Calculated properties

At the hybrid DFT (HSE06) level, Ge₄SnSSe₄ [No. 160] shows a formation energy per atom of -0.21 eV/atom.

At the hybrid DFT (HSE06) level, CuSnF₆ [No. 2] shows a unit cell dimension a of 5.252 Å, a lattice parameter b of 5.368 Å, a c-axis length of 5.449 Å, a mass density of 4.272 g/cm^3, a nearest-neighbor distance averaged over all atoms of 1.935 Å and a smallest first-neighbour distance of copper of 1.936 Å.

When HfO2 (P21/c) is measured, the volume is 11.53 Å³/atom (diffraction). According to HISS, cotunnite hafnium oxide has an average volume per atom of 9.8 Å³/atom.

According to DFT (PBEsol), Sr₂Au₂ZnSi₅ [No. 38] (remark: without LO-TO splitting) has an ω_max(Γ) of 350 cm-1.

At the DFT (PBEsol) level, Li₂SrSnTe₃Se [No. 8] shows a bulk modulus B of 27 GPa.

At the WC level, Ag₂AcScSe₄ [No. 10] (remark: doubtful) shows a directionally averaged hole effective mass (harmonic mean) of 0.302 m_e.

At the DFT (PBEsol) level, Fr₂CsH₃ [No. 139] shows a formation energy per atom of -0.15 eV/atom.

According to r2SCAN+D3(BJ), I₂Br [No. 5] (remark: without LO-TO splitting) has an ω_max(Γ) of 168 cm-1.

At the DFT (PBEsol) level, In₂GaAlSb₃As [No. 1] (biaxially strained by -2% in the (001) plane) shows a lowest zone-center optical phonon frequency (negative if imaginary) of 43.04 cm-1.

At the DFT (r2SCAN) level, LiMgPtAs [No. 216] (in the LiMgPtSb lattice) (remark: without LO-TO splitting) shows an ω_max(Γ) of 287 cm-1.

According to DFT-LDA, Y₄As₃Sb [No. 65] has an average volume per atom of 24.3 Å³/atom.

At the hybrid DFT (HSE06) level, Zr₂Ge [No. 140] shows a N(E) within ~0.2 eV of EF of 0.403 states/eV per atom, a G_VRH of 97.44 GPa, an isotropic Young's modulus in the Voigt–Reuss–Hill (VRH) scheme of 233.9 GPa, a C11 of 249.2 GPa, a C12 of 70.66 GPa and a C13 of 68.66 GPa.

According to DFT (PBEsol), Ag2InGaTe4 [I-42m] has an average volume per atom of 31.4 Å³/atom.

Measurements on BP (cubic, F-43m) find a density of 2.97 g/cm³. According to hybrid DFT (HSE06), wurtzite boron phosphide has a unit cell dimension a of 3.183 Å, a c-axis length of 5.277 Å, a mass density of 2.997 g/cm^3, a nearest-neighbor distance averaged over all atoms of 1.954 Å and a mean nearest-neighbour (NN) distance of phosphorus for a coordination number of 4 of 1.959 Å.

As measured, Cu3Sn (phase not stated) has a band gap of 0 eV (a metal, no gap). According to PBEsol+D3(BJ), epsilon-Cu₃Sn [No. 59] has a calculated energy band gap of 0.00 eV.

At the DFT-LDA level, InAl₂P₃ [No. 44] shows a calculated energy band gap of 1.41 eV.

At the PBEsol+D3(BJ)-ATM+SOC level, CsAgPo [No. 129] (remark: without LO-TO splitting) shows an ω_max(Γ) of 104 cm-1.

At the DFT (PBEsol) level, ZrNiCu₄ [No. 216] (remark: doubtful: two programs disagree under PBEsol) shows an intraband plasma frequency ωp (isotropic average) of 2.616 eV.

According to DFT (PBEsol), PtIn₆ [No. 123] has a formation energy per atom of -0.14 eV/atom.

In the lab, Se (trigonal, P3121) at ambient pressure shows a highest zone-centre phonon of 237 cm⁻¹ (A1 Raman). According to PET-MAD-S 1.6+D3(BJ) (machine-learned potential), rhombohedral selenium [No. 148] (P = 2 GPa) (remark: without LO-TO splitting) has an ω_max(Γ) of 224 cm-1.

According to TASK, stannite-type CuMn2InSe4 [I-42m] (-2.25% biaxial strain in the (001) plane) has a net magnetic moment μ of 0.00 Bohr magnetons per atom.

According to hybrid DFT (HSE06), Ti₂RhZn [No. 225] has a N(E) within ~0.2 eV of EF of 0.810 states/eV per atom and an average Fermi velocity of 3.101 10⁵ m/s.

At the DFT (PBEsol) level, CuAl [No. 47] (in the PtAl lattice) shows a N(E) within ~0.2 eV of EF of 0.380 states/eV per atom.

According to HSE06+D3(BJ), HfNb₂S₆ [No. 162] has an average volume per atom of 18.7 Å³/atom.